* B3 BeS: TPSS electron band mass 0.35 m_e
* AmCl3 in P63/m: LDA+U magnetic moment 1.50 Bohr magnetons per atom
* C18H12Br4 in #2, under biaxial strain of -1.2% in the (001) plane: HSE06+D3 V/N 12.9 Å³ per atom
* Ti5Co4Pt in #123: EAM (force field) (remark: doubtful: it relaxed to a cell whose proportions differ from the given one's by over 8%) G_VRH 40.72 GPa, E_Hill 111.6 GPa, c11 186.6 GPa, c12 99.86 GPa, c13 141.2 GPa, c33 162.6 GPa
* Ba3HfZr2As6 in #12: SevenNet-0 (machine-learned potential) G_VRH 22.84 GPa, E_Hill 60.49 GPa, Poisson's ratio (Hill) 0.324, longitudinal acoustic velocity (polycrystalline average) 3.780 km s⁻¹, speed of sound (shear waves, polycrystal) 1.928 km s⁻¹, ΘD (elastic) 213.0 K
* NaRhCl6 in #148: r2SCAN (remark: doubtful) c 16.37 Å
* Cu2MnGeS2Te2 in #5: r2SCAN largest single-site spin moment (m_max) 4.328 Bohr magnetons
* LaSn2BiO6 in #148: PBEsol formation energy from the elements -1.67 eV atom⁻¹
* SrAgAl3Ga3 in #99, (100) plane strained biaxially by -1.5%, remaining dimensions unchanged: PBEsol density of states within about 0.2 eV of the Fermi energy 0.244 states/eV per atom, total energy per atom referenced to zero strain 4.648 meV per atom, mean in-plane stress σ∥ (positive = tensile) -2.606 GPa
* K4NiPdS4 in #12: HSE06 V/N 23.7 Å³ per atom
* K2HgGeSe4 in I-42m: r2SCAN V/N 28.1 Å³ per atom
* VNi2Ga in #123: r2SCAN ΘD (elastic) 433.6 K
* RbMg4Bi3 in #123: r2SCAN+D3(BJ) calculated bandgap 0.85 eV
* K2LiCrH6 in #164: CAM-B3LYP magnetic moment 0.30 Bohr magnetons per atom
* Ti2MoCN2 in #107, P = 8 GPa: PBEsol V/N 9.4 Å³ per atom
* Y2Cu4As5 in #139, -0.8% [110] uniaxial strain: r2SCAN density of states within about 0.4 eV of the Fermi energy 0.300 states/eV per atom, total energy per atom referenced to zero strain 0.433 meV per atom, σ_uniaxial (tensile > 0) -0.973 GPa
* Fe2InN in P63/mmc: HSE06 magnetic moment 1.63 Bohr magnetons per atom
* Rb2K2MgP2 in #166: r2SCAN formation energy from the elements -0.44 eV atom⁻¹
* Ti4MoGeSi2 in Imm2: HSE06 density of states within about 0.2 eV of the Fermi energy 0.454 states/eV per atom
* FeCo5Zn2 in #139: BEEF-vdW magnetic moment 1.22 Bohr magnetons per atom
* IrO2 in #205, under biaxial strain of -1.5% in the (001) plane: PBEsol V/N 9.5 Å³ per atom; vs experiment: unstrained IrO2 (P42/mnm): volume = 10.68 Å³/atom (diffraction)
* CaB2Te4 in #87: r2SCAN formation energy from the elements -0.25 eV atom⁻¹
* Ag2CuS2 in #14, P = 16 GPa: PBEsol V/N 14.3 Å³ per atom
* Hf2N2O in C2/m, -2% biaxial strain in the (001) plane: MS2 calculated bandgap 2.06 eV